Calculated properties

tetragonal Ge2 Mn2 Yb1 (No. 139), (001)-plane biaxial strain: -1.6% by GGA-PBEsol (remark: not the ground state; 4f moments left out) -> magnetic moment 0.76 Bohr magnetons per atom
monoclinic Mn1 Pd1 S3 Se1 (No. 8) by LDA -> magnetic moment 0.41 Bohr magnetons per atom
triclinic Cl3 Cu1 I1 Mn1 (No. 1) by LDA -> magnetic moment 0.67 Bohr magnetons per atom
Sr2UCu2S5 (C2/m), +1.5% shear strain between [001] and [010] by GGA-PBEsol -> magnetic moment 0.20 Bohr magnetons per atom
monoclinic Ba1 Cu1 F6 Ni1 (No. 5) by r²SCAN -> magnetic moment 0.33 Bohr magnetons per atom
trigonal S4 V1 Zr1 (No. 164) by rVV10 -> magnetic moment 0.17 Bohr magnetons per atom
FeAu8 (I4/mmm) by r²SCAN -> magnetic moment 0.36 Bohr magnetons per atom
Fe3PtPdNi7 (Pmm2) by GGA-PBEsol -> magnetic moment 1.19 Bohr magnetons per atom
triclinic Fe1 Ni2 Pt3 (No. 1), atomic ordering with Cm symmetry by r2SCAN+rVV10 -> magnetic moment 0.99 Bohr magnetons per atom
tetragonal Au1 Eu1 F1 Te1 (No. 129) by vdW-DF2 (remark: doubtful: it relaxed to a cell whose proportions differ from the given one's by over 8%) -> magnetic moment 1.74 Bohr magnetons per atom
orthorhombic Co1 Pd5 (No. 65) by r²SCAN -> magnetic moment 0.65 Bohr magnetons per atom
cubic Ba2 Fe1 O6 Ru1 (No. 225) by TASK -> magnetic moment 0.47 Bohr magnetons per atom
trigonal Mo1 Se1 Te3 V1 (No. 156) by PBEsol+SOC -> magnetic moment 0.14 Bohr magnetons per atom
MgCu2-type ZrFe2 by GGA-PBEsol -> magnetic moment 0.97 Bohr magnetons per atom [experimental value: net moment 1.15 μB/atom (at 4.2 K, from the saturation magnetisation, on a single crystal)]
trigonal Al2 La1 O6 Ti1 (No. 164) by MS0 -> magnetic moment 0.10 Bohr magnetons per atom
TiRuCoCu (Pmmm) by LDA -> magnetic moment 0.31 Bohr magnetons per atom
orthorhombic ordered MnS0.25Se0.75 (No. 38), in the Zn4SSe3 lattice by r²SCAN -> magnetic moment 2.49 Bohr magnetons per atom
ζ-MnZn13 by PBEsol+SOC -> magnetic moment 0.09 Bohr magnetons per atom
CoNi5 (Cmmm), on the lattice of CoPd5 by GGA-PBEsol -> magnetic moment 0.90 Bohr magnetons per atom
monoclinic Cu2 Mn1 S1 Se3 Si1 (No. 8) by PBEsol+U+SOC -> magnetic moment 0.62 Bohr magnetons per atom
LiBa2Fe2N3 (C2/c) by SCAN+rVV10 -> magnetic moment 0.00 Bohr magnetons per atom
Mn2Ir2Co2GaSi (P-4m2), +0.75% biaxial strain in the (001) plane by r²SCAN -> magnetic moment 1.14 Bohr magnetons per atom
trigonal Cr2 Fe1 O8 Sr1 (No. 164), ε_[11-20] = -1%, uniaxial by GGA-PBEsol -> magnetic moment 0.33 Bohr magnetons per atom
KCoAu3C6N6 (P312) by LDA (remark: doubtful: the run may have ended in a false, metastable or unconverged electronic or spin state) -> magnetic moment 0.06 Bohr magnetons per atom
orthorhombic Fe1 Ni1 Pt1 (No. 38) by AM05 -> magnetic moment 1.28 Bohr magnetons per atom
orthorhombic Dy2 Fe1 Ru3 Si4 (No. 21) by GGA-PBEsol -> magnetic moment 0.99 Bohr magnetons per atom
rhombohedral LaFeO3 (R-3c), +2% uniaxial strain along [11-20], other dimensions held by GGA-PBEsol (remark: doubtful: the cells may differ in a second way, such as a distortion that only some of them made, so their differences needn't come from the stated change) -> magnetic moment 0.61 Bohr magnetons per atom [experimental value: unstrained LaFeO3 (orthorhombic perovskite, Pnma): saturation moment per atom 0.0088 μB (single crystal, in a saturating field, weak ferromagnetic moment of canted antiferromagnet)]
monoclinic Mg1 O10 P2 V2 (No. 12), ε_[010] = +2%, uniaxial by r²SCAN -> magnetic moment 0.13 Bohr magnetons per atom
tetragonal BaCoS2 by r²SCAN -> magnetic moment 0.55 Bohr magnetons per atom
orthorhombic Co1 Mn2 Si3 (No. 65) by PBEsol+SOC (remark: not the ground state) -> magnetic moment 0.66 Bohr magnetons per atom
rhombohedral Co1 Pd1 (No. 166), under 9 GPa by LDA -> magnetic moment 1.05 Bohr magnetons per atom [experimental value: Co1 Pd1 (phase not stated) at ambient pressure: saturation moment per atom 1.16 μB]
cubic Co1 Cu1 Ir1 W1 (No. 216) by HSE -> magnetic moment 0.27 Bohr magnetons per atom